First-principles data

a (10-12)-oriented GaInPtCa2As3 surface (space group P-3m1, no. 164) was studied in r2SCAN+rVV10 (remark: perhaps lowered by a distortion), where its surface energy equals 0.92 J m-2.

Within DFT-r2SCAN, NbAlO3 (space group C2/m, no. 12) is found to have a r2SCAN phonon thermal conductivity in the a direction at room temperature from Boltzmann transport theory of 30.00 W/mK, a component of the lattice thermal conductivity tensor along b at room temperature (DFT-r2SCAN, BTE) of 67.95 W/mK, a lattice thermal conductivity along [001] at room temperature obtained by solving the BTE with r2SCAN force constants of 29.66 W/mK, a phonon mean free path at 50% cumulative lattice thermal conductivity at room temperature (BTE, r2SCAN) of 85.8 nm, a κ_L (avg., isotopically pure, 300 K, r2SCAN-BTE) of 43.67 W/mK and a 4-phonon to total scattering rate ratio for heat-carrying modes (phonon BTE, r2SCAN, 300 K) of 2.5 %.

Within full matrix elements in PBEsol, on HSE06's bands, SbAs (space group P213, no. 198) (carriers: electrons) (remark: not converged) is found to have an electron mobility μ_e (full matrix elements) of 170 cm²/Vs.

ThN2 (space group I4/mmm, no. 139) was studied in DFT-r2SCAN, where its density equals 10.91 g/cm3, its signed distance to the hull of all other phases (positive above) equals 191 meV/atom, its E_coh equals 6.42 eV atom⁻¹ and its DOS(E_F) equals 0.29 per eV per atom.

Within r2SCAN+U, NiSiO3 (space group R-3, no. 148) is found to have an enthalpy of formation of -2.28 eV atom⁻¹.

SiBO2N (space group Ima2) was studied in DFT-r2SCAN, where its density equals 2.00 g/cm3, its signed distance to the hull of all other phases (positive above) equals 90 meV/atom and its E_coh equals 6.54 eV atom⁻¹.

Measurements on NbO2 (I41/a) find a volume of 11.68 Å³/atom (diffraction). Within DFT-r2SCAN, NbO2 (space group C2/m) is found to have a volume of 13.5 Å3/atom.

Ta2SrO6 (space group C2/m, no. 12) was studied in HSE06, of the electrons alone, at long wavelengths, where its refractive index anisotropy (Δn) equals 0.164 and its optical index n equals 1.853.

a (0001)-oriented Ge6Sb3As surface (space group R3m, no. 160) was studied in r2SCAN+rVV10, where its surface energy equals 0.16 J m-2.

ZnCdS2 (space group P-4m2, no. 115) was studied in DFT-HSE06, where its κ_L along a at room temperature (HSE06, BTE) equals 16.03 W/mK, its BTE-calculated LTC along the b axis at room temperature using HSE06 equals 16.03 W/mK, its lattice part of the thermal conductivity parallel to c at room temperature (Boltzmann transport theory, HSE06 hybrid DFT) equals 15.38 W/mK, its phonon mean free path at 50% cumulative lattice thermal conductivity at room temperature (BTE, HSE06) equals 203.7 nm, its average lattice thermal conductivity without isotope scattering at room temperature from the Boltzmann transport equation using HSE06 equals 16.83 W/mK and its relative contribution of four-phonon processes to the scattering of heat-carrying modes at room temperature, from the Boltzmann transport equation with HSE06 equals 21.0 %.

PtI2 (space group I4/mmm, no. 139) was studied in DFT-r2SCAN, where its volume equals 35.2 Å3/atom.

HfSc3N4 (space group Cmmm, no. 65) was studied in DFT-PBEsol, where its enthalpy of formation equals -2.10 eV atom⁻¹.

Within Boltzmann equation in PET-MAD, on a structure that the potential relaxed and DFT didn't, AlZnSi6PS (space group Pmn21, no. 31) (temperature: 300, grain: 20) is found to have a coherence fraction κ_C/κ_L at room temperature (MLIP, BTE) of 1.19 %, a proportion of heat-carrying phonon scattering due to 4-phonon interactions at room temperature (Peierls-Boltzmann equation, machine-learning force field) of 7.1 %, a MLIP-BTE mean free path Λ_50 at 50% thermal conductivity accumulation at room temperature of 136.4 nm, a 300 K lattice thermal conductivity (LTC) along a from the Peierls–Boltzmann equation using a machine-learned potential of 28.22 W/mK, a κ_lat along the b axis at room temperature from the phonon Boltzmann equation with a machine-learned potential of 16.17 W/mK and a lattice thermal conductivity along [001] at room temperature obtained by solving the BTE with MLIP force constants of 21.78 W/mK.

Ir2VTaGe2 (space group P-4m2, no. 115) was studied in Meep, on r2SCAN with the gap of HSE06, where its extinction ratio of the wire-grid polariser at a wavelength of 365 nm equals 50.2 dB and its wire-grid transmittance T at λ = 365 nm equals 60 %.

Within DFT-r2SCAN, RaTl4Se7 (space group Pmn21, no. 31) is found to have a density of 6.92 g/cm3, a signed distance to the hull of all other phases (positive above) of 50 meV/atom and an E_coh of 2.89 eV atom⁻¹.

Ga2AgLiTe4 (space group I-42m, no. 121) was studied in r2SCAN+rVV10, where its shear modulus μ equals 16 GPa and its Young modulus equals 41 GPa.